Calculated properties

ZnWN2 [P6_3mc] / r2SCANh / static εr: 18.3
Ti3SnO8 [Immm] / hybrid DFT (HSE06) / calculated energy gap: 3.44 eV
ordered Mg0.5Zn0.5S [P-4m2], temperature: 300 / Boltzmann equation in the hybrid HSE06 / mean phonon thermal conductivity at 300 K from Boltzmann transport with the HSE06 hybrid functional: 17.45 W m⁻¹ K⁻¹ / HSE06-BTE phonon thermal conductivity at 300 K, minimised over all directions: 14.93 W m⁻¹ K⁻¹ / ratio of largest to smallest principal lattice thermal conductivity at 300 K from the phonon Boltzmann equation at the HSE06 level: 1.25 / mean relative phonon linewidth at 300 K (BTE, HSE06): 0.90 % / coherence fraction κC/κL at 300 K (HSE06, BTE): 1.00 %
In2BiSb [I-42d] / r2SCAN+rVV10 / magnetic moment per atom: 0.00 Bohr magnetons per atom
YInSe2 [R-3m] / Boltzmann equation in r2SCAN+rVV10 / mean relative spectral width of the phonon modes at 300 K from Boltzmann transport theory at the r²SCAN level: 9.54 %
ScAlCO [P6_3mc] / DD-r2SCANH / DD-r2SCANH minimum direct gap minus fundamental gap: 1.26 eV
LiSi2N3 [Cmc2_1] / r2SCAN+rVV10 / magnetic moment per atom: 0.00 Bohr magnetons per atom
TiTa2C3 [Immm] / the Boltzmann equation for a metal (on r2SCAN's electron-phonon coupling, with PBEsol's spin-orbit correction) / conduction-electron mean free path at 300 K calculated with r2SCAN plus any correction for spin-orbit interaction: 5.4 nm / phonon contribution to the electrical resistivity at 300 K at the r2SCAN level, with any spin-orbit coupling (SOC) correction included: 16.96 micro-ohm cm / r2SCAN resistivity of a square wire of width 8 nm at 300 K, including any spin-orbit correction: 20.7 micro-ohm cm / electron transport relaxation time τtr at 300 K (Drude model, r2SCAN, incl. any SOC correction): 6.4 fs / maximum-to-minimum directional resistivity ratio from r2SCAN with any spin-orbit coupling correction: 1.19 / ρph(300 K) along the best-conducting direction (r2SCAN, SOC-corrected where applicable): 15.69 micro-ohm cm
CdIn2SnP4 [I-42m], temperature: 300 / Boltzmann equation in r2SCAN+rVV10 / average κL at 300 K (BTE, r2SCAN): 26.33 W m⁻¹ K⁻¹ / lowest directional κL at 300 K (r2SCAN, phonon BTE): 25.98 W m⁻¹ K⁻¹ / lattice thermal conductivity anisotropy ratio κ_max/κ_min at 300 K (BTE, r2SCAN): 1.02 / mean relative spectral width of the phonon modes at 300 K from Boltzmann transport theory at the r²SCAN level: 0.37 % / r2SCAN BTE coherent share of κ_lat at 300 K: 0.32 %
CuRuO4 [Cmmm] / DFT (r2SCAN) / bulk modulus K: 206 GPa
Cu2ZnO4 [I41/amd] / DFT (r2SCAN) / shear modulus G: 40 GPa / Young's modulus E: 105 GPa
Li2BaGeTe4 [I-42m] / DFT (r2SCAN) / ΔHf: -1.03 eV per atom
Ba2CuGeSi2 [Pmm2] / r2SCAN+rVV10 / magnetic moment per atom: 0.00 Bohr magnetons per atom
Cu2CdSnTe3Se [Cm] / hybrid DFT (HSE06) / calculated energy gap: 0.65 eV
SrRuO4 [P2/c] / DFT (r2SCAN) / density: 5.11 g cm⁻³ / E_hull (compound itself excluded from the hull): 35 meV per atom / crystal binding energy relative to isolated atoms: 5.00 eV per atom
AgGe3Te4 [Pm] / DFT (r2SCAN) / Λ at κ_cum/κL = 0.5 (r2SCAN phonon BTE, 300 K): 2.4 nm / τ_4ph⁻¹/τ_tot⁻¹ for heat-carrying modes (r2SCAN-BTE, T = 300 K): 20.0 %
ZnBeS2 [I-42d] / hybrid DFT (HSE06) / volume: 16.9 Å3/atom
Sm6BiO12 [R-3] / r2SCAN+rVV10 / ΔHf: -3.22 eV per atom
Al4C2SeS [I-4] / AMSET without the carriers' screening of phonons (r2SCAN's bands fitted to HSE06's, with spin-orbit coupling) / μh (AMSET, 900 K): 7 cm² V⁻¹ s⁻¹ / maximum p-type power factor at 900 K from AMSET: 26.8 μW/(cm K²) / AMSET thermopower at 900 K for 10¹⁹ cm⁻³ hole doping: 559 uV/K / maximum p-type thermoelectric figure of merit at 900 K (assumed κL): 1.21 / hole drift mobility along the second-best axis at T = 900 K from AMSET: 7 cm² V⁻¹ s⁻¹ / Fröhlich scattering rate for holes in the pristine material at 900 K: 233.3 per ps
BiSbTeSe2 [R3m] / r2SCAN+rVV10 / calculated energy gap: 0.48 eV; vs lab value: BiSbTeSe2 (tetradymite solid solution, R-3m): band gap = 0.3 eV (77 K, scanning tunneling spectroscopy)
Er2Mo2C3 [C2/m] / DFT (r2SCAN) / ΔHf: -0.50 eV per atom
CaIr2Al10 [Cmcm], (0 0 1) facet / DFT (r2SCAN) / surface formation energy: 1.15 J m-2
RbSn3 [P63/mmc] / DFT (r2SCAN) / bulk modulus K: 14 GPa
K2ZrSi3O9 [P63/m] / DFT (r2SCAN) / magnetic moment per atom: 0.00 Bohr magnetons per atom
Ba2YInTe5 [Cmc2_1], (0 1 0) facet / DFT (r2SCAN) / valence band maximum below the vacuum level: 5.07 eV
GdCo2Ge2 [I4/mmm], (0 0 1) facet / DFT (r2SCAN) / surface formation energy: 1.44 J m-2
Cu2MgGeTe4 [I-42m] / strained cells' stresses (r2SCAN) / longitudinal elastic constant supplied to AMSET: 79 GPa
CaZnAl3 [I4mm] / DFT (r2SCAN) / volume: 19.7 Å3/atom
Cu2GaBSe4 [I-4], temperature: 300 / hybrid DFT (HSE06) / highest principal lattice thermal conductivity at 300 K from the Peierls–Boltzmann equation with the HSE06 hybrid functional: 5.13 W m⁻¹ K⁻¹ / direction-averaged LTC in the isotopically pure limit at 300 K (phonon BTE at the HSE06 level): 4.83 W m⁻¹ K⁻¹ / 4ph share of the total scattering rate of heat-carrying phonons at 300 K (HSE06 phonon BTE): 9.6 % / HSE06 BTE mean free path Λ50 at 50% thermal conductivity accumulation at 300 K: 111.7 nm / κL along a at 300 K (HSE06, BTE): 4.55 W m⁻¹ K⁻¹ / lattice contribution to the thermal conductivity along b at 300 K (Boltzmann transport, HSE06 hybrid functional): 4.55 W m⁻¹ K⁻¹
KSrBP2O8 [Cc] / DFT (r2SCAN) / magnetic moment per atom: 0.00 Bohr magnetons per atom
wolframite-type scandium niobate [P2/c] / r2SCAN with the gap of HSE06, with independent particles / film extinction coefficient at 193 nm: 1.22 / thin-film refractive index (n) at λ = 193 nm: 2.89
ZnCoFe4O8 [F-43m] / Boltzmann equation in the hybrid HSE06 / coherence fraction κC/κL at 300 K (HSE06, BTE): 3.10 % / mean relative phonon linewidth at 300 K (BTE, HSE06): 2.19 %